First-principles data

Formula  Space group  experimental value  Theory  Result
α-palladous chloride  -  volume 23.33 Å³/atom (diffraction)  r2SCAN+rVV10  V/N 22.4 Å³ per atom
Ag$_{3}$Rb$_{2}$CsAs$_{2}$  R-3m  -  HSE06  theoretical energy band gap 1.83 eV
Ta$_{9}$O$_{25}$P  I-4  -  r2SCAN, harmonic  frequency of the lowest-lying optic mode at the Brillouin-zone centre (r²SCAN, imaginary taken as negative) 16 cm⁻¹; largest vibrational wavenumber at the Brillouin-zone centre (r2SCAN, LO shift omitted) 1094 cm⁻¹; r2SCAN minimum phonon frequency ω$_{min}$ over cell-doubling modes (< 0 if imaginary) 14 cm⁻¹; r2SCAN most negative phonon frequency (0 if no imaginary modes) 0 cm⁻¹; highest phonon frequency calculated with r2SCAN 1121 cm⁻¹; r2SCAN phonon frequency averaged over all modes 395 cm⁻¹
PdLaSiH  P4/nmm  -  r²SCAN  volumetric mass density 6.59 g/cm^3; ΔE vs. competing phases 26 meV/atom; E$_{coh}$ 4.62 eV/atom; total DOS at the Fermi energy 0.46 per eV per atom
GaBaSiH  P3m1  volume 21.11 Å³/atom (diffraction)  HSE06  V/N 20.7 Å³ per atom
TaIn$_{2}$BrF$_{6}$  P-3  -  derived from G0W0@r2SCAN  quasi-particle gap from single-shot GW 4.08 eV
BiLaI$_{2}$F  P3m1  -  r²SCAN  theoretical lowest direct bandgap 0.52 eV
HgCa$_{2}$As$_{2}$  Cmc2$_{1}$  -  HSE06  theoretical energy band gap 0.88 eV